Simulation summary

| crystal | space group | case | theory | remark | result | experiment |
|---|---|---|---|---|---|---|
| ordered W0.875Mo0.125 | C2/m | - | GGA-PBE | - | density of electronic states g(E) within roughly 0.2 eV on either side of the Fermi level 0.481 states/eV per atom | - |
| D023 HfAl3 | I4/mmm | -1% uniaxial strain along [001] | DFT-LDA | - | density of electronic states g(E) within roughly 0.2 eV on either side of the Fermi level 0.287 states/eV per atom | - |
| RuCoNiSi6 | Imm2 | - | GGA-PBE | - | density of electronic states g(E) within roughly 0.2 eV on either side of the Fermi level 0.349 states/eV per atom | - |
| rhombohedral FeBiO3 | R3c | -2% (10-10) biaxial strain | GGA-PBE | not the ground state | density of electronic states g(E) within roughly 0.2 eV on either side of the Fermi level 0.632 states/eV per atom; electron spin polarization in an energy window around E_F -52.92 %; highest spin magnetic moment among all atomic sites 3.192 μB; E_strained − E_unstrained 4.444 meV atom⁻¹; mean in-plane stress (negative in compression) -2.408 GPa | FeBiO3 (R3c): ordered moment 3.9 μB (for Fe, give or take 0.2, including the spin that spreads onto neighbouring oxygen, at 5 K, by inelastic neutron scattering, on a single crystal) |